compound, symmetry, case, theory, VBM depth below vacuum [eV], expt.
Cu2O, Pn-3m, "(111) surface, 7.5 Å film", vdW-DF-C09, 5.0, "ionisation energy = 5.62 eV (cuprite, simple cubic, (111) face, 300 K, photoemission with 6 eV laser light)"
alpha-quartz-type BeF2, -, "(0001) slab, 8.8 Å film", HSE06@PBE, 11.5, -
ZnMgO2, R-3m, "(11-20) slab, 9.1 Å film", DFT-LDA, 5.2, -
zinc-blende InSb, F-43m, "(110) surface, 9.3 Å film", r2SCAN meta-GGA, 4.8, "ionisation energy = 4.77 eV (single crystal, (110) face, 300 K, p-type, 5e14 cm-3, photoelectric emission)"